## monoclinic hafnium(IV) oxide
r2SCAN meta-GGA results
theoretical band gap: 4.58 eV
lab value: band gap 5.8 eV (monoclinic)

## TiMo2NiSi4 (Pm), -1% uniaxial strain along [100]
GGA-PBE results
theoretical band gap: 0.00 eV

## SiGe3O8 (Immm)
RPBE results
theoretical band gap: 1.66 eV

## cubic Ca6TiO8 (Fm-3m)
GGA-PBE results
theoretical band gap: 3.50 eV

## trigonal MoSSe (P-3m1), P-3m1-type order, 25% pairs of dissimilar atoms
DFT-LDA results
theoretical band gap: 0.00 eV
lab value: MoSSe (P3m1): band gap 1.96 eV (film, 1 layer, 13 K, scanning tunnelling spectroscopy)

## cubic perovskite strontium titanium trioxide, ε_[001] = +1.5%, uniaxial
r²SCAN0 results
theoretical band gap: 4.21 eV
lab value: unstrained SrTiO3 (perovskite, Pm-3m): band gap 3.25 eV (indirect)

## trigonal Ga4Te3Se (P3m1), ε_[0001] = +2%, uniaxial
HSE06@PBE results
theoretical band gap: 1.06 eV

## K2NiF4-type dibarium stannate, -2.4% (001) biaxial strain
GLLB-SC results
theoretical band gap: 5.14 eV

## orthorhombic SSeI4 (Cmmm), external pressure of 1 GPa
GGA-PBEsol results
theoretical band gap: 0.50 eV

## tetragonal Ca2BiTaO6 (I4/m)
r2SCAN meta-GGA results
theoretical band gap: 2.83 eV

## Al3B5N4P4 (Cm), -3% uniaxial strain along [100]
PBE+D3(BJ) results
theoretical band gap: 0.00 eV

## L12 Pt3Pb
GGA-PBEsol results
theoretical band gap: 0.00 eV